Computed values

NbO2 [I41/a] was studied in HSE, where its calculated lowest direct bandgap equals 1.57 eV.
YScO<sub>2</sub>(O<sub>2</sub>) [P2/m, monoclinic] was studied in r²SCAN, where its volume equals 11.7 A^3/atom.
Ga<sub>4</sub>As<sub>3</sub>P [I-42m, tetragonal] was studied in r²SCAN, where its magnetic moment equals 0.00 μ_B/atom.
CaGa<sub>2</sub>WTe<sub>6</sub> [P1, triclinic] was studied in r²SCAN, where its volume equals 32.7 A^3/atom.
Co<sub>2</sub>PdGa<sub>3</sub> [P-3m1, trigonal] was studied in r²SCAN, where its magnetic moment equals 0.34 μ_B/atom.
Cs<sub>9</sub>Os<sub>4</sub>O<sub>21</sub> [P1, triclinic] was studied in r²SCAN, where its volume equals 23.1 A^3/atom.
Within r2SCAN+rVV10, Sn<sub>2</sub>GeO<sub>6</sub> [Pnma, orthorhombic] is found to have a volume of 12.2 A^3/atom.
Within r2SCAN+U, nickel tungstate [P2/c, monoclinic] is found to have a magnetic moment of 0.00 μ_B/atom.
Within r²SCAN, the (001) surface plane of SnPO<sub>3</sub>Cl<sub>3</sub> [P-1, triclinic] is found to have a specific surface energy of 0.02 J m-2.
Within r²SCAN, MgBe<sub>2</sub>H<sub>6</sub> [P2<sub>1</sub>/c, monoclinic] (remark: the crystal is unstable) is found to have a ΔE for H<sub>2</sub> release of 0.22 eV per molecule.
Within r²SCAN, Sr<sub>3</sub>O<sub>2</sub>(SO<sub>4</sub>) [P-1, triclinic] is found to have a volume of 15.9 A^3/atom.
HgSnAs2 [I-42d] was studied in r²SCAN, where its bulk modulus B equals 55 GPa.
Within r²SCAN, BaTiO [P4/nmm, tetragonal] is found to have a volume of 20.9 A^3/atom.
PtSiO<sub>4</sub> [P-3, trigonal] was studied in PET-MAD, harmonic, on a structure that the potential relaxed and DFT didn't, where its lowest Γ-point optical phonon frequency from a machine-learned potential (negative if imaginary) equals -17 cm⁻¹, its MLIP highest zone-center phonon frequency without the non-analytical correction equals 1257 cm⁻¹, its minimum phonon frequency over cell-doubling q-points with a machine-learned interatomic potential (negative values denote imaginary frequencies) equals -17 cm⁻¹, its most negative phonon frequency (MLIP, 0 if no imaginary modes) equals -17 cm⁻¹ and its upper limit of the phonon spectrum predicted by an ML potential equals 1257 cm⁻¹.
Cu<sub>4</sub>Bi<sub>2</sub>O [Cmcm, orthorhombic] was studied in r2SCAN+rVV10, where its formation enthalpy equals -0.18 eV atom⁻¹.
Within LAK, Rb2SiP2 [Ibam] is found to have a crystallographic density D<sub>x</sub> of 2.92 g/cm^3 and a signed distance to the hull of all other phases (positive above) of -114 meV/atom.
Within GGA-PBEsol, Fe<sub>2</sub>Ti<sub>4</sub>N<sub>3</sub> [P4/mmm, tetragonal] is found to have a formation enthalpy of -1.38 eV atom⁻¹.
The (20-21) surface plane of HfTi<sub>2</sub> [P6/mmm, hexagonal] was studied in r²SCAN, where its electron work function equals 3.30 eV.
The (201) surface plane of phosphorus pentabromide [P4/nmm, tetragonal] was studied in r2SCAN+rVV10, where its specific surface energy equals 0.14 J m-2.
ZrSbAs [P4/mmm, tetragonal] was studied in r2SCAN+rVV10, where its volume equals 23.8 A^3/atom.
Within r²SCAN, Co<sub>3</sub>GaGe<sub>3</sub> [P-1, triclinic] is found to have a crystallographic density D<sub>x</sub> of 8.10 g/cm^3, a signed distance to the hull of all other phases (positive above) of 78 meV/atom, a cohesive energy of 4.13 eV atom⁻¹ and a density of states at the Fermi level of 0.10 per eV per atom.
The (103) surface of MoC [I41md] was studied in r²SCAN, where its specific surface energy equals 3.48 J m-2.
Within r²SCAN, Cr<sub>2</sub>TiNb<sub>10</sub>VO<sub>8</sub> [P4/mmm, tetragonal] is found to have a crystallographic density D<sub>x</sub> of 7.26 g/cm^3, a cohesive energy of 6.25 eV atom⁻¹ and a density of states at the Fermi level of 0.534 per eV per atom.
β-molybdenum diboride [R-3m, rhombohedral] was studied in r²SCAN, where its bulk modulus B equals 312 GPa. Experiment gives MoB2 (R-3m) a bulk modulus of 314 GPa (powder, synchrotron XRD in diamond anvil cell to 24.1 GPa).
Ca<sub>3</sub>C<sub>3</sub>Te [Cmcm, orthorhombic] was studied in r2SCAN+rVV10, where its crystallographic density D<sub>x</sub> equals 2.99 g/cm^3 and its cohesive energy equals 5.25 eV atom⁻¹.
α-boron suboxide was studied in diffusion Monte Carlo on cohesion (with LDA's fixed nodes, against r2SCAN), where its diffusion Monte Carlo correction to the cohesive energy equals -0.14 eV atom⁻¹.
Rb<sub>4</sub>Ti<sub>2</sub>NH<sub>2</sub>OF<sub>15</sub> [P1, triclinic] was studied in r²SCAN, where its crystallographic density D<sub>x</sub> equals 3.31 g/cm^3, its signed distance to the hull of all other phases (positive above) equals 9 meV/atom and its cohesive energy equals 4.38 eV atom⁻¹.
LaBiO<sub>2</sub> [P-1, triclinic] was studied in r2SCAN+rVV10, where its formation enthalpy equals -2.59 eV atom⁻¹.
Within r2SCAN+rVV10, CoZn2In [Pmmn] is found to have a crystallographic density D<sub>x</sub> of 8.30 g/cm^3, a signed distance to the hull of all other phases (positive above) of 135 meV/atom, a cohesive energy of 2.67 eV atom⁻¹ and a density of states at the Fermi level of 0.30 per eV per atom.
HgSeS<sub>3</sub> [P3<sub>1</sub>, trigonal] was studied in r²SCAN, where its crystallographic density D<sub>x</sub> equals 4.86 g/cm^3, its signed distance to the hull of all other phases (positive above) equals 74 meV/atom and its cohesive energy equals 2.40 eV atom⁻¹.
Within r²SCAN, the (100) surface plane of Tb<sub>6</sub>Al<sub>3</sub>Sb [Pmc2<sub>1</sub>, orthorhombic] is found to have a specific surface energy of 1.11 J m-2.
AgBi2Te4 [P3m1] was studied in r2SCAN+rVV10, where its volume equals 31.5 A^3/atom.